Simulation summary

tetragonal In2Zn (I4/mcm), substitutional Cd impurity at the Zn site, 25% Cd substitution; DFT-PBEsol; density of states within about 0.4 eV of the Fermi level: 0.395 states/eV per atom
cubic N4Ti3Zr (Pm-3m); rev-vdW-DF2; density of states within about 0.4 eV of the Fermi level: 0.433 states/eV per atom
tetragonal Ag6InSn (P4/mmm), neutral In vacancy, 32-atom supercell; DFT-r2SCAN; density of states within about 0.4 eV of the Fermi level: 0.310 states/eV per atom
rhombohedral CNTi2 (R-3m), substitutional O impurity at the C site, 25% O substitution; DFT-r2SCAN; density of states within about 0.4 eV of the Fermi level: 0.337 states/eV per atom
Ga3N2P (P3m1), Ge substituting for Ga (site 3 of 6), 1 in 18; DFT-r2SCAN; density of states within about 0.4 eV of the Fermi level: 0.102 states/eV per atom
Mg5Cd (P-62m); DFT-PBEsol; density of states within about 0.4 eV of the Fermi level: 0.342 states/eV per atom; highest zone-centre vibration of the computed cell: 255.4 cm⁻¹; Drude plasma energy (mean over directions): 6.515 eV; Drude plasma energy (in the basal plane): 6.140 eV; Drude plasma energy (along c): 7.206 eV; resistivity times mean free path, ρλ (mean over directions): 11.08 10⁻¹⁶ Ω m²
Mg3CuO4 (Pm-3m); DFT-PBE; density of states within about 0.4 eV of the Fermi level: 0.178 states/eV per atom
trigonal AlC2Ta2Ti (P3m1), substitutional Nb impurity at the Ta site (site 2 of 4), 25% Nb substitution; DFT-PBEsol; density of states within about 0.4 eV of the Fermi level: 0.335 states/eV per atom
Ga4AsBi3 (Amm2), S substituting for As, 1 in 4; DFT-PBE; density of states within about 0.4 eV of the Fermi level: 0.184 states/eV per atom
hexagonal S4SbV (P-6m2), substitutional Pb impurity at the Sb site, substitution level 1/4; PBE+D3(BJ); density of states within about 0.4 eV of the Fermi level: 0.579 states/eV per atom; spin polarisation near the Fermi level: -10.74 %; largest spin moment on one atom: 0.461 μB
AuMnSn (F-43m), neutral Mn vacancy, 24-atom cell; DFT-PBE; density of states within about 0.4 eV of the Fermi level: 0.399 states/eV per atom; spin polarisation near the Fermi level: 1.31 %; net spin moment of the cell: 27.37 μB; largest spin moment on one atom: 3.974 μB
Nb3C2N (P6322); AM05; density of states within about 0.4 eV of the Fermi level: 0.450 states/eV per atom; energy of mixing from NbN and NbC in the P63/mmc structure: -8.065 meV/atom
monoclinic HfTiYZr (Cm); PW91; density of states within about 0.4 eV of the Fermi level: 1.250 states/eV per atom
B1 hafnium mononitride; DFT (LDA); density of states within about 0.4 eV of the Fermi level: 0.297 states/eV per atom
S4Ta3Te2, two-dimensional (2D) nanosheet; DFT (LDA); density of states within about 0.4 eV of the Fermi level: 0.477 states/eV per atom
TaNbC2 (P3m1); DFT-PBEsol; density of states within about 0.4 eV of the Fermi level: 0.745 states/eV per atom
C15 Fe2Lu (Fd-3m); RPBE; density of states within about 0.4 eV of the Fermi level: 0.897 states/eV per atom; spin polarisation near the Fermi level: -8.33 %; largest spin moment on one atom: 1.893 μB; vs expt.: ordered moment = 1.7 μB (C15 cubic Laves, for Fe, neutron diffraction)
cubic Ge6Ni7Zr4 (Im-3m); DFT-r2SCAN; density of states within about 0.4 eV of the Fermi level: 0.757 states/eV per atom
MoGeSi (I4mm), Ga substituting for Ge, 1 in 9; DFT-PBE (remark: doubtful); density of states within about 0.4 eV of the Fermi level: 0.200 states/eV per atom
TaWS4, sheet; optB88-vdW; density of states within about 0.4 eV of the Fermi level: 0.395 states/eV per atom
rhombohedral PtTe (R-3m), neutral Pt vacancy, 28-atom supercell; rev-vdW-DF2; density of states within about 0.4 eV of the Fermi level: 0.492 states/eV per atom
cubic tricobalt tetrasulfide (Fd-3m), substitutional Se impurity at the S site, 12.5% Se substitution; DFT-r2SCAN; density of states within about 0.4 eV of the Fermi level: 0.642 states/eV per atom
orthorhombic Al2AsGaLa2 (Imm2); DFT-PBE; density of states within about 0.4 eV of the Fermi level: 0.286 states/eV per atom
rhombohedral C2HfTa (R-3m), neutral Ta vacancy, 28-atom supercell; DFT-PBEsol; density of states within about 0.4 eV of the Fermi level: 0.239 states/eV per atom
CInTi2 MAX phase, substitutional Ag impurity at the In site, 12.5% Ag substitution; DFT-r2SCAN; density of states within about 0.4 eV of the Fermi level: 0.418 states/eV per atom
RhNiAs (P4/nmm), neutral Rh-on-Ni antisite, 24-atom cell; LAK (remark: doubtful); density of states within about 0.4 eV of the Fermi level: 0.261 states/eV per atom
T2-B2SiV5, substitutional Nb impurity at the vanadium site (14-fold site), 5% Nb substitution; vdW-DF2; density of states within about 0.4 eV of the Fermi level: 0.506 states/eV per atom
cubic C3Hf4N (Pm-3m); WC; density of states within about 0.4 eV of the Fermi level: 0.180 states/eV per atom
tetragonal C2GeSi3 (I-4m2); LAK; density of states within about 0.4 eV of the Fermi level: 0.172 states/eV per atom
tetragonal BiCaCdF (P4/nmm); DFT-r2SCAN; density of states within about 0.4 eV of the Fermi level: 0.023 states/eV per atom
rhombohedral Co3NiSi4 (R3); DFT-PBE; density of states within about 0.4 eV of the Fermi level: 0.349 states/eV per atom
fluorite-type CoSi2 (Fm-3m); DFT-PBE; density of states within about 0.4 eV of the Fermi level: 0.349 states/eV per atom